Within r2SCAN, Mn3IrH (P-4m2, No. 115) is found to have a largest atomic moment of 3.27 μB, a magnetisation of 0.00 T, a size of the spin polarisation at Fermi level of 0.0 % and a lead of parallel spins over the best other order of -346.2 meV per magnetic atom.
Within r2SCAN, AuGaBi (Cmce, No. 64) is found to have a bulk modulus of 70 GPa.
C4H6S4 (P-1, No. 2) was studied in r²SCAN+D4, where its density equals 1.65 g/cm³ and its energy above competing phases equals 161 meV/atom.
Within G₀W₀@r²SCAN, before the exciton, K2ZrSiO5 (Cmcm) is found to have a computed band gap by G0W0, before the exciton of 6.44 eV.
Fe3Cr2O7F7 (Cm, No. 8) was studied in PBE, where its density equals 2.10 g/cm³, its energy above competing phases equals 26 meV/atom and its cohesive energy equals 4.65 eV/atom.
Experiment gives TiBr3 (phase not stated) a cohesive energy of 3.41 eV per atom (heats of formation). Experiment gives TiBr3 (rhombohedral, R-3) a density of 4.24 g/cm³ (X-ray diffraction). Within PBE, TiBr3 (P-1) is found to have a density of 3.64 g/cm³, an energy above competing phases of 30 meV/atom, a cohesive energy of 3.59 eV/atom and a states at Fermi level of 0.51 per eV per atom.
Within r²SCAN+U, Sr6Ni2ReO12 (P1, No. 1) is found to have a computed band gap of 0.8 eV.
Y3BiO4Br4 (P4mm, No. 99) was studied in Slack's formula on r²SCAN's elastic constants, where its lattice thermal conductivity at 300 K by Slack's formula equals 2.1 W/(m K).
Experiment gives SnF2 (P212121) a volume of 18.11 Å³/atom (diffraction). beta-SnF2 was studied in vdW-DF-cx, where its volume equals 17 Å³/atom.
Within PBE, Hf2NbV6 (I4_1/amd, No. 141) (no spin) is found to have a volume of 16 Å³/atom.
CaYFe2Ni2Ge2Si2 (P-4m2) (double counting: fixed, kelvin: 600) was studied in PBEsol+DMFT at 600 K with a fixed double counting, where its magnetic ions' share of the states at the poorer edge of the gap by DMFT, taken as 0 if there is no gap or a wide band sets it equals 0.0 %.
Within r2SCAN, Tl2BaO4 (Pnma, No. 62) is found to have a density of 9.35 g/cm³ and a cohesive energy of 3.95 eV/atom.